Simulation summary

As measured, unstrained C (phase not stated) has a band gap of 5.2 eV. rhombohedral graphite (carbon) [R$\bar{3}$m] (+2% strain applied along the [11$\bar{2}$0] axis) was studied in rVV10, where its calculated energy gap equals 0.00 eV.
Within r2SCAN, orthorhombic Cs$_{2}$AuAs [Cmcm] (biaxially strained by +1.5% in the (001) plane, cell otherwise fixed) is found to have a ⟨d$_{NN}$⟩ of 3.114 Å, a distance from gold to the closest atom in its first coordination shell of 2.506 Å and a largest Au–ligand distance in the first coordination shell of 2.506 Å.
Within PBEsol, rhombohedral MgLu$_{2}$HfO$_{6}$ [R$\bar{3}$] (lattice fixed to that of MgLa$_{2}$HfO$_{6}$) is found to have a calculated direct band gap of 3.635 eV.
Within HSE06, MnZn3O4 [P-43m] is found to have a longitudinal sound speed in the polycrystalline material of 5.987 km s⁻¹, a S-wave velocity of the polycrystalline material of 2.724 km s⁻¹ and a Debye temperature Θ$_{D}$ from the average sound velocity of 396.2 K.
Within HSE06, trigonal SrCaAu$_{2}$Sn$_{2}$ [P$\bar{3}$m1] is found to have a N(E) within ~0.2 eV of E$_{F}$ of 0.269 states/eV per atom.
Within PBEsol, cubic magnesium methanide (Mg$_{2}$C) [Fm$\bar{3}$m] (remark: without LO-TO splitting) is found to have a highest Γ-point phonon frequency of 406 cm⁻¹.
Within HSE06, orthorhombic HfZrCN [Pmm2] is found to have a calculated energy gap of 0.00 eV.
tetragonal NaBaSF [P4/nmm] (uniaxially strained by +3.6% along [001], zero transverse strain) was studied in PBEsol (remark: without LO-TO splitting), where its highest Γ-point phonon frequency equals 309 cm⁻¹.
monoclinic InScGaY$_{2}$N$_{5}$ [Cm] was studied in AK13, where its average electron effective mass equals 0.48 m₀.
rhombohedral Ru$_{2}$Pt$_{3}$ [R$\bar{3}$m] was studied in PET-OMat-S (machine-learned potential), where its elastic stiffness constant C$_{44}$ equals 61.47 GPa, its Poisson's ratio (Hill) equals 0.336, its longitudinal sound speed in the polycrystalline material equals 4.651 km s⁻¹, its S-wave velocity of the polycrystalline material equals 2.311 km s⁻¹ and its Debye temperature Θ$_{D}$ from the average sound velocity equals 313.9 K.
Within PET-OMAD-S (machine-learned potential), rhombohedral Ga$_{4}$AlN$_{4}$Sb [R3m] is found to have a mean atomic volume of 14.0 Å3/atom.
Within rev-vdW-DF2, hexagonal HfNb$_{2}$ [P$\bar{6}$m2] is found to have a lowest zone-center optical phonon frequency (negative if imaginary) of -95.22 cm⁻¹.
W2MoSi [P42/mmc] was studied in BEEF-vdW, where its calculated energy gap equals 0.00 eV.
Within r2SCAN, tetragonal YScGa$_{2}$O$_{4}$Se$_{2}$ [I4mm] is found to have a directional harmonic mean hole mass ⟨1/m$_{h}$*⟩⁻¹ of 0.712 m₀, a highest zone-center phonon frequency of the computed cell of 651.3 cm⁻¹ and an energy relative to the composition-weighted average of YGaO$_{2}$Se and ScGaO$_{2}$Se in their P4mm forms of -0.426 meV per atom.
trigonal HfSnS$_{2}$Te$_{2}$ [P3m1] was studied in rVV10, where its bulk modulus equals 31 GPa.
When MnRu2Sn (Fm-3m) is measured, the ordered moment is 3.4 μB (for Mn, 15 K, neutron powder diffraction). Within HSE06, tetragonal MnRu$_{2}$Sn [P4/mmm] is found to have a N(E) within ~0.4 eV of E$_{F}$ of 0.355 states/eV per atom, a spin polarization ratio near the Fermi energy of 34.88 %, a highest zone-center phonon frequency of the computed cell of 266.6 cm⁻¹ and a highest spin magnetic moment among all atomic sites of 4.185 μ_B.